Computed values

Within HSE06 hybrid DFT, LiYSn (P63mc) is found to have a computed electronic band gap of 0.00 eV.
CsEuZnO3 (Cmcm) was studied in r2SCAN meta-GGA, where its mean atomic volume equals 18.8 Å³ per atom.
orthorhombic GdU2O6 (Imm2, No. 44) was studied in r²SCAN+U, where its rigidity modulus equals 75 GPa and its Young modulus equals 200 GPa.
Within r2SCAN meta-GGA, tetragonal Li2CoO2 (P-4m2, No. 115) is found to have an E_form of -1.61 eV atom⁻¹.
Within r2SCAN meta-GGA, hexagonal Ta3Os3SiB2 (P-62m, No. 189) is found to have an E_form of -0.56 eV atom⁻¹.
Within r2SCAN meta-GGA, monoclinic Ca2CoNiGe4 (P2_1/m, No. 11) is found to have a density ρ of 5.58 g cm⁻³, a formation energy with respect to competing phases of 19 meV atom⁻¹, a cohesion energy of 4.13 eV atom⁻¹ and a density of states at the Fermi energy of 0.47 per eV per atom.
Al3BC (P63/mmc) was studied in r2SCAN meta-GGA, where its E_form equals -0.03 eV atom⁻¹.
Within PBEsol+DMFT at 600 K with a fixed double counting, HfMn6Sn4As2 (P6/mmm) (double counting: fixed, kelvin: 600) is found to have a magnetic-ion contribution to the states at the poorer edge of the DMFT gap (0 if there is no gap or a wide band sets it) of 0.0 %.
Within DFT (PBE), monoclinic GdCuS2 (P2_1/c, No. 14) is found to have a density ρ of 6.17 g cm⁻³, a formation energy with respect to competing phases of -16 meV atom⁻¹ and a cohesion energy of 4.73 eV atom⁻¹.
monoclinic Ca2MnO3 (C2/m, No. 12) was studied in r²SCAN+U, where its maximum local magnetic moment equals 4.34 μ_B, its μ_0M_s equals 0.00 T and its energy of the lowest non-ferromagnetic order relative to the ferromagnetic state equals -5 meV per magnetic atom.
Within HSE06 hybrid DFT, Rb2NaInP2 (Ibam) is found to have a mean atomic volume of 29.3 Å³ per atom.
Within r²SCAN+U with independent particles and HSE06's gap, where absorption reaches 1 per μm, orthorhombic MnHfF6 (Pmn2_1, No. 31) (gap: HSE06, wavelength: 589, thickness: 500) (remark: by direct transitions alone, 0.09 eV above the indirect gap) is found to have a photon energy at α = 1 × 10⁴ cm⁻¹ of 7.08 eV.
hexagonal Ta2NbN3 (P-62m, No. 189) was studied in r2SCAN meta-GGA, where its rigidity modulus equals 248.5 GPa and its Young modulus equals 603 GPa.
triclinic Lu4W3Mo3O24 (P1, No. 1) was studied in r2SCAN meta-GGA, where its magnetic moment per atom equals 0.00 μB per atom.
Within r2SCAN meta-GGA, tetragonal ThMnSb2 (P4/nmm, No. 129) (remark: the magnetic order is undecided) is found to have a magnetic moment per atom of 0.92 μB per atom.
cubic LiCrO2 (Fd-3m, No. 227) was studied in PBE+U, where its mean atomic volume equals 9.0 Å³ per atom. Experimentally, LiCrO2 (R-3m) has a volume of 8.76 Å³/atom (diffraction).
Within DFT (PBE), rhombohedral Ir9Cu (R-3m, No. 166) is found to have a density ρ of 20.82 g cm⁻³, a formation energy with respect to competing phases of 18 meV atom⁻¹, a cohesion energy of 6.94 eV atom⁻¹ and a density of states at the Fermi energy of 0.90 per eV per atom.
Within r²SCAN+U, CsCrF3 (P3121) is found to have a mean atomic volume of 16.6 Å³ per atom.
Within HSE06 hybrid DFT, monoclinic AgAu2I3 (C2/m, No. 12) is found to have a computed direct gap Eg^dir of 2.93 eV.
cubic NaCu3HfSe4 (P-43m, No. 215) was studied in r2SCAN meta-GGA, where its magnetic moment per atom equals 0.00 μB per atom.
Li3TaS4 (I-42m) was studied in r²SCANh, where its mean atomic volume equals 21.7 Å³ per atom.
rhombohedral ScFeH7 (R3m, No. 160) was studied in DFT (PBE), where its computed electronic band gap equals 1.87 eV.
cubic TiFe4P12 (Im-3, No. 204) was studied in r2SCAN meta-GGA, where its rigidity modulus equals 118 GPa and its Young modulus equals 283 GPa.
Within DFT (PBE), triclinic CsHg (P-1, No. 2) is found to have a computed electronic band gap of 0.00 eV.
Within r2SCAN meta-GGA, hexagonal ScIr3B4 (P6_3/m, No. 176) is found to have a magnetic moment per atom of 0.00 μB per atom.
tetragonal K2CoPdF6 (P4/m, No. 83) was studied in r²SCAN linear response, mean field, where its mean-field Néel temperature T_N from linear-response theory equals 641 K.
monoclinic Na2H2S3O10F2 (C2, No. 5) was studied in r²SCAN+rVV10, where its density ρ equals 2.08 g cm⁻³, its formation energy with respect to competing phases equals 27 meV atom⁻¹ and its cohesion energy equals 4.10 eV atom⁻¹.
Pd2IBrCl2 (Pc) was studied in r²SCAN+rVV10, where its mean atomic volume equals 25.7 Å³ per atom.
tetragonal FeAsO4 (I4_1md, No. 109) was studied in a learned potential, on a structure that the potential relaxed and DFT didn't, where its volume after relaxation with a machine-learning interatomic potential instead of DFT equals 9.61 Å³ per atom, its MLIP formation energy (MLIP-relaxed structure, no DFT relaxation) equals -1.531 eV atom⁻¹ and its machine-learned force field energy above the hull of competing phases (MLFF-optimised geometry, not optimised by DFT) equals 52 meV atom⁻¹. When FeAsO4 (P21/c) is measured, the volume is 12.36 Å³/atom (diffraction) and the formation enthalpy is -899 kJ/mol (298.15 K, calorimetry).
RbAuTe (P63/mmc) was studied in HSE06 hybrid DFT, where its computed electronic band gap equals 0.00 eV.
Within a study of an altermagnet's splitting in HSE06 (with PBEsol's k-mesh correction), tetragonal NaFeS2 (I-42d, No. 122) is found to have an average altermagnetic spin splitting (HSE06) of 0.039 eV.
Within r²SCAN+rVV10, triclinic K2Si5S11 (P1, No. 1) is found to have a density ρ of 2.33 g cm⁻³ and a cohesion energy of 4.25 eV atom⁻¹.